Computed values

According to HSE, MgNiO2 [I4_1/amd] ((001) biaxial strain, ε = +2%) (remark: not the ground state) has a highest spin magnetic moment among all atomic sites of 1.748 μB, a strain-induced change in total energy of 8.066 meV atom⁻¹ and a mean biaxial stress (tension positive) of 6.668 GPa.

According to r2SCAN+rVV10+SOC, FeC2N2S2 [C2/m] (-1.5% uniaxial strain along [100]) (remark: not the ground state) has a highest spin magnetic moment among all atomic sites of 3.552 μB and a maximum on-site orbital magnetic moment (absolute value) of 0.049 μB. Experimentally, unstrained FeC2N2S2 (C2/m) has an ordered moment of 4.95 μB (for Fe, 10 K, neutron powder diffraction).

According to PBEsol+U, AgNi2AlO4 [I-42m] ((110) biaxial strain, ε = -1.2%) has a highest spin magnetic moment among all atomic sites of 1.643 μB.

According to PBEsol+SOC, V2Ag3Au5 [Amm2] has a highest spin magnetic moment among all atomic sites of 1.400 μB and a maximum on-site orbital magnetic moment (absolute value) of 0.011 μB.

According to GAM, Cs2KMoBrF5 [I4mm] (-1.5% biaxial strain in the (001) plane) has a highest spin magnetic moment among all atomic sites of 2.630 μB, a strain-induced change in total energy of 1.196 meV atom⁻¹ and a mean biaxial stress (tension positive) of -0.448 GPa.

At the r²SCAN level, Ba2OsBiO6 [R-3] (remark: not the ground state) shows a highest spin magnetic moment among all atomic sites of 1.629 μB.

At the PBEsol+SOC level, MoCdInF6 [P312] shows a highest spin magnetic moment among all atomic sites of 2.520 μB and a maximum on-site orbital magnetic moment (absolute value) of 0.090 μB.

According to HSE, Co2CrS4 [P-42m] (remark: doubtful) has a highest spin magnetic moment among all atomic sites of 2.280 μB.

According to GGA-PBEsol, CuAgCoBr4 [I-4] (ε = +3% along [110], all other strain components zero) has a highest spin magnetic moment among all atomic sites of 2.288 μB, a strain-induced change in total energy of 2.045 meV atom⁻¹ and a uniaxial stress (+ tensile, − compressive) of 0.826 GPa.

At the HSE level, Ca2HfVN4 [P2/m] (lattice parameters set to Ca2HfTaN4 values) shows a highest spin magnetic moment among all atomic sites of 0.946 μB.

At the PBEsol+SOC level, BiFeB2O6 [R-3] (lattice parameters set to YFeB2O6 values) shows a highest spin magnetic moment among all atomic sites of 4.021 μB and a maximum on-site orbital magnetic moment (absolute value) of 0.020 μB.

According to r²SCAN, InGaAlVAs4 [Pm] (+2.4% uniaxial strain along [100]) has a highest spin magnetic moment among all atomic sites of 1.934 μB, a strain-induced change in total energy of 3.699 meV atom⁻¹ and a uniaxial stress (+ tensile, − compressive) of 2.050 GPa.